Computed values

* Pt2MoW (space group No. 123), platinum-site silver (Ag(Pt)), 1 in 16: DFT (PBEsol) D(E) averaged from about 0.4 eV below to about 0.4 eV above EF 0.773 states/eV per atom
* L12 Pd3Ti (space group No. 221): DFT (PBEsol) V/N 14.5 Å^3/atom [experimental value: volume = 13.94 Å³/atom (diffraction)]
* Ga4NP2Sb (space group P3m1): DFT (PBEsol) calculated VBM–CBM gap 0.00 eV
* Hf2NbC3 (space group P-3m1), Sc substituting for Nb, 1 in 4: MACE-MPA-0 (machine-learned potential) substitution energy 0.01 eV